{"formula": "Hf2TaSe6", "case": "neutral Hf vacancy in a sheet, 27-atom cell", "xc": "rMS-RPBEl", "remark": "doubtful", "density of states within about 0.4 eV of the Fermi energy [states/eV per atom]": 0.303}
{"formula": "LaInO", "sg": "P4/nmm", "case": "(100) surface, 4.0 Å film", "xc": "DFT (PBEsol)", "surface formation energy [J m⁻²]": 0.78}
{"formula": "Zr3S2Se4", "sg": "P3m1, No. 156", "case": "P substituting for S (site 2 of 2), 12.5% P", "xc": "rVV10", "remark": "doubtful", "net spin magnetisation per cell [Bohr magnetons]": 0.315, "highest spin moment of any atom [Bohr magnetons]": 0.046}
{"formula": "Fe2ZrSi2", "sg": "I4/mmm", "case": "(100) surface, 5.7 Å film", "xc": "optB88-vdW", "magnetization M [Bohr magnetons per atom]": 0.28}
{"formula": "Ta2WAl", "sg": "P4/mmm, No. 123", "xc": "DFT (PBEsol)", "volume [Å³ per atom]": 16.5}
{"formula": "Fe5Sn", "sg": "P2/m, No. 10", "xc": "DFT (PBEsol)", "density of states within about 0.4 eV of the Fermi energy [states/eV per atom]": 0.882, "spin polarization near the Fermi level [%]": 1.16, "highest spin moment of any atom [Bohr magnetons]": 2.433}
{"formula": "SbSeCl", "sg": "R-3m, No. 166", "case": "two-dimensional crystal, 5 layers", "xc": "rVV10", "average electron effective mass [mₑ]": 0.18}
{"formula": "YTi2Rh2", "sg": "I4/mmm, No. 139", "case": "neutral Ti vacancy, 25-atom cell", "xc": "DFT (PBEsol)", "density of states within about 0.4 eV of the Fermi energy [states/eV per atom]": 0.925}
{"formula": "MgSn2", "sg": "R32", "xc": "DFT (PBEsol)", "remark": "doubtful", "density of states within about 0.4 eV of the Fermi energy [states/eV per atom]": 0.440}
{"formula": "Ba2BiTaO6", "sg": "R-3, No. 148", "case": "vanadium substituting for Bi, 1 in 4", "xc": "r²SCAN+rVV10", "net spin magnetisation per cell [Bohr magnetons]": 2, "highest spin moment of any atom [Bohr magnetons]": 1.702}
{"formula": "ordered CdSn0.5Ge0.5As2", "sg": "I-4, No. 82", "case": "(100) face, 15.1 Å film", "xc": "rev-vdW-DF2", "CBM depth below vacuum [eV]": 4.07}
{"formula": "Sc3IrGa5", "sg": "P-62m", "case": "(10-10) surface, 17.1 Å film", "xc": "hybrid DFT (HSE06)", "computed bandgap [eV]": 0.00}
{"formula": "GeTe", "sg": "P3m1, No. 156", "xc": "rVV10", "volume [Å³ per atom]": 32.1, "experimental value": "GeTe (Fm-3m): volume 27.16 Å³/atom (diffraction)"}
{"formula": "CuAl3", "sg": "P-3m1", "case": "In substituting for Al (site 5 of 7), 2.08% In", "xc": "HSE12s", "density of states within about 0.4 eV of the Fermi energy [states/eV per atom]": 0.317}
{"formula": "CoPdGe2Si2", "sg": "R3m", "case": "(11-20) surface, 4.0 Å film", "xc": "HSEsol", "density of states within about 0.2 eV of the Fermi energy [states/eV per atom]": 0.258}
{"formula": "SrWO4", "case": "(010)-oriented slab, about 12 Å thick (on the ordered crystal's own axes)", "xc": "DFT (PBEsol)", "E_vac − E_VBM [eV]": 6.87}
{"formula": "Ti3Ru2", "sg": "P4/mmm", "case": "(101) surface, 9.0 Å film", "xc": "HSEsol", "density of states within about 0.2 eV of the Fermi energy [states/eV per atom]": 0.409}
{"formula": "ordered Nb2W0.5Mo2.5", "sg": "P4/mmm, No. 123", "xc": "DFT (r2SCAN)", "density of states within about 0.2 eV of the Fermi energy [states/eV per atom]": 0.566}
{"formula": "HfGe2SiO8", "sg": "Immm, No. 71", "xc": "WC", "average electron effective mass [mₑ]": 0.31}
{"formula": "La4Ag6CuNi", "sg": "Fmm2", "xc": "hybrid DFT (HSE06)", "remark": "doubtful: it includes the strain energy of another functional's geometry", "E_form [eV per atom]": -0.25}
{"formula": "ordered LaHf0.5Zr0.5Pt", "sg": "Ibam, No. 72", "case": "(001) face, 9.3 Å film", "xc": "optB88-vdW", "computed bandgap [eV]": 0.00}
{"formula": "Fe3Pt2Ni", "sg": "C2/m", "case": "(100) surface, 6.4 Å film", "xc": "PBEsol+DMFT", "largest paramagnetic-state d-shell local moment at long times [Bohr magnetons]": 2.675, "largest instantaneous d-electron local moment [Bohr magnetons]": 2.866}
{"formula": "Ir2Pt", "case": "(010)-oriented slab, about 12 Å thick, with Co for the outermost Ir", "xc": "TM", "density of states within about 0.2 eV of the Fermi energy [states/eV per atom]": 1.211, "spin polarization near the Fermi level [%]": 3.50, "highest spin moment of any atom [Bohr magnetons]": 1.941}
{"formula": "Cs2CeCl6", "sg": "Fm-3m, No. 225", "case": "(111) face, 12.2 Å film", "xc": "optB88-vdW", "surface formation energy [J m⁻²]": 0.18}